r2SCAN+rVV10 gives PtMo$_{2}$Te$_{3}$Se$_{3}$ [No. 146] a mean atomic volume of 23.9 Å3/atom.
GGA-PBEsol gives CoNi$_{2}$Pb [No. 123] a mean atomic volume of 13.1 Å3/atom.
AM05 gives In$_{4}$AlP$_{3}$Bi$_{2}$ [No. 119] a mean atomic volume of 29.5 Å3/atom.
GGA-PBEsol predicts that Ti$_{3}$Cu$_{4}$ [No. 139] has a mean atomic volume of 13.4 Å3/atom. In experiments on it, the volume is 13.86 Å³/atom (diffraction).
r2SCAN+D4 predicts that C$_{6}$H$_{4}$N$_{2}$O$_{4}$ [No. 14] has a mean atomic volume of 10.2 Å3/atom. Experiment gives it a volume of 10.37 Å³/atom (90 K, diffraction).
r2SCAN meta-GGA gives Mg$_{2}$RhAl$_{3}$ [No. 166] (at 10 GPa) a mean atomic volume of 15.3 Å3/atom.
r2SCAN meta-GGA gives Zn$_{6}$Te$_{5}$S [No. 23] a mean atomic volume of 24.5 Å3/atom.
r2SCAN meta-GGA predicts that Mg3Y4Sn [R-3m] (-1.6% uniaxial strain along [11-20]) has a mean atomic volume of 26.7 Å3/atom.
r2SCAN meta-GGA gives B2 ZrRh a mean atomic volume of 17.7 Å3/atom. As measured, it has a volume of 17.89 Å³/atom (diffraction).
PET-OMAD-S+D3(BJ) (machine-learned potential) predicts that O1-NiO$_{2}$ (+1.5% [0001] uniaxial strain) has a mean atomic volume of 9.9 Å3/atom.
GGA-PBEsol gives Ti$_{5}$Zn$_{3}$ [No. 65] a mean atomic volume of 15.3 Å3/atom.
PET-MAD-S 1.6+D3(BJ) (machine-learned potential) gives C6F4I2 [P21/c] (-2% biaxial strain in the (001) plane) a mean atomic volume of 17.8 Å3/atom. In experiments on unstrained C6F4I2 (P21/c), the volume is 17.39 Å³/atom (180 K, diffraction).
HSE06 hybrid DFT gives SrCu3Al2 [P6/mmm] a mean atomic volume of 17.6 Å3/atom.
GGA-PBEsol gives MgCo6GaC2 [Fm-3m] (-1.5% uniaxial strain along [111]) a mean atomic volume of 10.1 Å3/atom.
r2SCAN+D3(BJ) gives Mg$_{3}$LuAl$_{2}$N$_{3}$O$_{3}$ [No. 12] a mean atomic volume of 9.7 Å3/atom.
GGA-PBEsol gives FeSeO [No. 14] (at 5 GPa) a mean atomic volume of 11.3 Å3/atom.
r2SCAN meta-GGA gives SrMg$_{3}$SnN$_{4}$ [No. 8] a mean atomic volume of 14.1 Å3/atom.
r2SCAN meta-GGA gives Ta3MnIr4 [Cmmm] a mean atomic volume of 15.4 Å3/atom.
r2SCAN+rVV10 gives SrMnWO$_{6}$ [No. 149] a mean atomic volume of 13.1 Å3/atom.
PET-OMat-S (machine-learned potential) predicts that ScZr$_{3}$Cu$_{4}$ [No. 123] has a mean atomic volume of 17.4 Å3/atom.
PET-OMat-S (machine-learned potential) gives Mg$_{2}$Cd$_{5}$Se$_{2}$Te$_{5}$ [No. 160] a mean atomic volume of 33.7 Å3/atom.
r2SCAN meta-GGA predicts that Cr$_{2}$Pd$_{3}$Pt$_{5}$ [No. 6] (nonmagnetic calculation) has a mean atomic volume of 14.4 Å3/atom.
GGA-PBEsol predicts that Hf$_{3}$Ta$_{2}$WN$_{6}$ [No. 156] (-3% [11$\bar{2}$0] uniaxial strain) has a mean atomic volume of 10.6 Å3/atom.
MACE-MPA-0 (machine-learned potential) predicts that Sc$_{2}$Rh$_{4}$TlAl [No. 123] has a mean atomic volume of 16.1 Å3/atom.
r2SCAN meta-GGA gives La$_{4}$FeCuCo$_{2}$Ge$_{8}$ [No. 8] (at 2.5 GPa) a mean atomic volume of 19.0 Å3/atom.
r2SCAN meta-GGA gives Sr$_{2}$PtGe [No. 160] a mean atomic volume of 34.2 Å3/atom.
SevenNet-0 (machine-learned potential) gives CaScSeS [R3m] a mean atomic volume of 21.8 Å3/atom.
TM gives V$_{4}$RhPt [No. 216] a mean atomic volume of 13.3 Å3/atom.
PET-OMat-S (machine-learned potential) gives Co$_{2}$Ni$_{2}$AlSn [No. 26] a mean atomic volume of 12.7 Å3/atom.
SevenNet-0 (machine-learned potential) gives La$_{6}$Co$_{2}$Pt [No. 162] (remark: doubtful: it relaxed to a cell whose proportions differ from the given one's by over 8%) a mean atomic volume of 31.7 Å3/atom.
PET-OMAD-S (machine-learned potential) gives BaZrN$_{2}$ [No. 166] a mean atomic volume of 15.6 Å3/atom.
HSE06 hybrid DFT predicts that HgZn$_{5}$Se$_{2}$Te$_{4}$ [No. 156] has a mean atomic volume of 28.0 Å3/atom.